Simulation summary

Calculations on BaPbSn₂O₆ [Pmm2] with MACE-MPA-0 (machine-learned potential) yield a B0 of 119 GPa.
Calculations on Sc3Fe2Si3 [Cmcm] with PET-OMat-S (machine-learned potential) yield an atomic volume of 15.8 Å³ per atom.
With PBEsol, we obtain for Zr₃CN [R3c] (+2.4% isotropic strain within the (0001) plane) a density of electronic states g(E) within roughly 0.2 eV on either side of the Fermi level of 0.803 states/eV per atom.
With r2SCAN, we obtain for CSiO₄ [I4₁md] (uniaxial strain ∥ [110]: +2.4%) an average lateral strain of -0.936 %.
With PBEsol, we obtain for Pb₂Sn₄S₃Se₃ [P2/m] (+0.8% isotropic strain within the (001) plane) a total energy per atom referenced to zero strain of 0.775 meV/atom and a mean biaxial stress (tension positive) of 0.628 GPa.
With PBE, we obtain for γ''-FeN (+2.4% isotropic strain within the (001) plane) (remark: without LO-TO splitting) a highest phonon wavenumber at q = 0 (without LO–TO splitting) of 609 cm⁻¹.
With PBE, we obtain for Mg₂AsCl [P3m1] (+1.2% isotropic strain within the (0001) plane) a total energy per atom referenced to zero strain of 1.731 meV/atom and a mean biaxial stress (tension positive) of 1.151 GPa.
With PBEsol, we obtain for Sc₂PbSnO₆ [P4/mmm] a density ρ of 6.075 g/cm3, an average nearest-neighbor distance of 2.151 Å, an a of 4.119 Å, a unit cell dimension c of 8.246 Å and a ⟨dNN⟩ (Sc site, 12-fold coordination) of 2.922 Å.
With PET-OMat-S+D3(BJ) (machine-learned potential), we obtain for In3P2As [Cm] (remark: without LO-TO splitting) a highest phonon wavenumber at q = 0 (without LO–TO splitting) of 322 cm⁻¹.
Calculations on SiO₂ [C2] (+1% isotropic strain within the (001) plane) with non-SCC DFTB (tight binding) yield a total energy per atom referenced to zero strain of 1.261 meV/atom and a mean biaxial stress (tension positive) of 1.237 GPa.
With PBEsol, we obtain for GeSn₂N₄ [R3m] a density ρ of 7.150 g/cm3, an average nearest-neighbor distance of 2.015 Å, an a of 6.228 Å, a unit cell dimension c of 15.19 Å and a Sn-site bond distance averaged over the first neighbor shell of 2.144 Å.
With PBE, we obtain for HgZn₃S₂Se₂ [P3m1] a Hill-averaged shear modulus GH of 23.75 GPa, a VRH Young's modulus of 62.45 GPa, a stiffness matrix element C11 of 86.12 GPa, a stiffness matrix element C12 of 40.29 GPa, a stiffness matrix element C13 of 35.69 GPa and a stiffness matrix element C33 of 113.0 GPa.
Calculations on Si [Ia-3] with LDA yield an atomic volume of 17.6 Å³ per atom. In experiments on it, the volume is 18.26 Å³/atom (diffraction).
With PBE, we obtain for TiSnS4 [Imma] (-3% biaxial strain in the (001) plane) a total energy per atom referenced to zero strain of 10.69 meV/atom and a mean biaxial stress (tension positive) of -2.553 GPa.
Calculations on Ga3Al3N3As2P [P31m] with PET-OMat-S (machine-learned potential) yield a lowest ω_opt(Γ) (< 0 if imaginary) of 94.38 cm⁻¹.
With PBEsol, we obtain for Ba₂SrTi₃O₉ [P4mm] (+2.4% isotropic strain within the (001) plane) (remark: doubtful) a directional harmonic mean hole mass ⟨1/mh*⟩⁻¹ of 1.157 m₀.